First-principles data

[hybrid DFT (HSE06)] O5PV [C2/c]: volume = 11.3 Å³ per atom [experiment: O5PV (Pnma): volume 11.87 Å³/atom (diffraction)]
[PET-MAD-S 1.6 (machine-learned potential)] MoNb7 [P4/mmm], +1.5% equibiaxial strain in (110): volume = 18.1 Å³ per atom
[SevenNet-0 (machine-learned potential)] Ba2S2Te2Zr [I4/mmm], -3% [001] uniaxial strain: volume = 31.7 Å³ per atom
[r2SCAN+D3(BJ)-ATM] NbP2 [C2/m]: volume = 15.9 Å³ per atom
[PBEsol+D3(BJ)] AlGa2P3 [Cm], 50% unlike-species pairs, Cm ordering: volume = 20.1 Å³ per atom
[DFT (PBEsol)] alpha-Cl3CsPb, -1% equibiaxial strain in (001): volume = 34.8 Å³ per atom [experiment: unstrained Cl3CsPb (Pm-3m): volume 35.22 Å³/atom (diffraction)]
[DFT (PBEsol)] Cu2GeTe3 [Imm2]: volume = 26.2 Å³ per atom
[MACE-MPA-0 (machine-learned potential)] Co4FeGa3 [R-3m]: volume = 11.9 Å³ per atom
[r2SCAN+rVV10] NbS2Se2Sn [P-3m1]: volume = 22.5 Å³ per atom
[MACE-MPA-0 (machine-learned potential)] Ba2CoCuN [P4/mmm]: volume = 23.9 Å³ per atom
[DFT (PBEsol)] BaLaZnNbO6 [P1], -3% uniaxial strain along [001]: volume = 12.9 Å³ per atom
[DFT (r2SCAN)] Co4Ge4Ta3 [Immm]: volume = 13.6 Å³ per atom